Computed values

Task: estimate the DFT-HSE06 result for SrBaO$_{4}$ [C2/m].
Answer: volume 15 Å³/atom

Task: estimate the MEAM (force field) result for Fe$_{7}$Mn$_{3}$ [P3m1].
Answer: volume 12 Å³/atom

Q: What does DFT-r2SCAN give for Hf4PtPd [P4/mmm] (-1.5% biaxial strain in the (001) plane)?
A: The volume is 19 Å³/atom.

Task: estimate the DFT-r2SCAN result for Ta$_{3}$W [Immm].
Answer: volume 17 Å³/atom

Q: What does r2SCAN+rVV10 give for Co$_{2}$NiCu$_{2}$Al$_{5}$ [Cm]?
A: The volume is 13 Å³/atom.

Q: What does DFT-r2SCAN give for RuAu$_{2}$O$_{2}$F$_{4}$ [C2/m] (remark: doubtful: it relaxed to a cell whose proportions differ from the given one's by over 8%)?
A: The volume is 17 Å³/atom.

Q: What does DFT-PBEsol give for HfPo [F$\bar{4}$3m]?
A: The volume is 35 Å³/atom.
As measured, HfPo (P63/mmc) has a volume of 23.95 Å³/atom (diffraction).

Task: estimate the DFT-r2SCAN result for Cu$_{3}$AgNb$_{4}$O$_{12}$ [P1] (at 5 GPa).
Answer: volume 11 Å³/atom

Task: estimate the DFT-PBEsol result for AlB$_{2}$ [P6/mmm] (+3% uniaxial strain along [11-20]).
Answer: volume 9 Å³/atom

Q: What does CHGNet 0.3.0 (machine-learned potential) give for Fe$_{13}$Ge$_{3}$ [Pm$\bar{3}$m] (+0.75% uniaxial strain along [110])?
A: The volume is 12 Å³/atom.

Q: What does DFT-HSE06 give for AuScO$_{2}$ [R$\bar{3}$m]?
A: The volume is 14 Å³/atom.

Task: estimate the r2SCAN+D3(BJ) result for C$_{3}$Cl$_{3}$N$_{3}$ [C2/c].
Answer: volume 17 Å³/atom
Experimentally, C3Cl3N3 (Pmmn) has a volume of 21.63 Å³/atom (diffraction).

Q: What does PET-OMat-S (machine-learned potential) give for ScFe2Ga4 [I4/mmm] (at 8 GPa)?
A: The volume is 14 Å³/atom.

Task: estimate the PET-OMAD-S (machine-learned potential) result for Ta$_{2}$Ag [Fmmm].
Answer: volume 17 Å³/atom

Task: estimate the PET-MAD-S 1.6 (machine-learned potential) result for HgZn$_{6}$Te$_{7}$ [R3m].
Answer: volume 29 Å³/atom

Task: estimate the DFT-PBEsol result for Mg2WMo [P4mm].
Answer: volume 18 Å³/atom

Q: What does BEEF-vdW give for BaNiCl$_{6}$ [R$\bar{3}$m] (at 2 GPa)?
A: The volume is 24 Å³/atom.

Task: estimate the DFT (LDA) result for C$_{3}$H$_{5}$Sb$_{3}$O$_{8}$ [Cmc2$_{1}$].
Answer: volume 10 Å³/atom

Q: What does DFT-PBEsol give for Fe$_{2}$Pd$_{6}$CuAg [Cm]?
A: The volume is 14 Å³/atom.

Q: What does DFT-r2SCAN give for Y$_{2}$W [I4/mmm]?
A: The volume is 27 Å³/atom.

Task: estimate the rVV10 result for PbTe [I4/mmm].
Answer: volume 37 Å³/atom
Experiment gives PbTe (Fm-3m) a volume of 33.61 Å³/atom (298 K, diffraction).

Task: estimate the DFT-PBEsol result for Pd$_{2}$AuAgSn$_{4}$ [P$\bar{3}$m1].
Answer: volume 21 Å³/atom

Task: estimate the MACE-MPA-0+D3(BJ) (machine-learned potential) result for C$_{2}$H$_{6}$Cl$_{5}$TaTe [Cmc2$_{1}$].
Answer: volume 18 Å³/atom
When C2H6Cl5TaTe (Cmc21) is measured, the volume is 17.25 Å³/atom (100 K, diffraction).

Task: estimate the DFT-PBEsol result for CuAlSSe [I2$_{1}$2$_{1}$2$_{1}$] (+1% biaxial strain in the (010) plane).
Answer: volume 20 Å³/atom